Computed values

A neutral Ga-on-Hf antisite (Ga_{Hf}) (14-fold site) in Hf6CuGa2 (space group P-62m) (simulation box of 27 atoms) was studied in optB86b-vdW, where its density of states within about 0.4 eV of the Fermi level equals 0.873 states/eV per atom.
La3Mo2WN6 (space group C2/m) was studied in HSE06 hybrid DFT, where its elastic Debye temperature equals 518.2 K.
Within PBEsol+DMFT, V4W3 (space group C2/m) is found to have a largest lasting moment of a d shell in the paramagnet of 0.220 μB, a largest instantaneous moment of a d shell of 1.842 μB and a mass enhancement of the quasiparticles of 1.175.
Ga7P4Sb3 (space group Cm) was studied in r2SCAN meta-GGA, where its lattice constant a equals 7.039 Å, its lattice constant b equals 4.064 Å and its lattice constant c equals 23.40 Å.
Within r2SCAN+rVV10, Cu2Al3 (space group P-3m1) is found to have a density of states within about 0.4 eV of the Fermi level of 0.222 states/eV per atom.
Within DFT (PBEsol), Fe incorporated on the Al sublattice (Fe_{Al}) (next to 6 Al and 6 Co) in Co2Al5 (space group P6_3/mmc) (1/20 substitution) is found to have a density of states within about 0.4 eV of the Fermi level of 0.400 states/eV per atom, a spin polarisation near the Fermi level of -13.60 %, a net spin moment of the cell of 2.988 μB and a largest spin moment on one atom of 2.069 μB.
Sn substituting for Al in HfPdAgAl (space group F-43m) (1 in 8) was studied in HSE06 hybrid DFT, where its density of states within about 0.4 eV of the Fermi level equals 0.280 states/eV per atom.
YNbO4 (space group I41/amd) was studied in DFT (PBEsol), where its volume equals 14.4 Å³ per atom. Experimentally, YNbO4 (C2/c) has a volume of 12.22 Å³/atom (diffraction).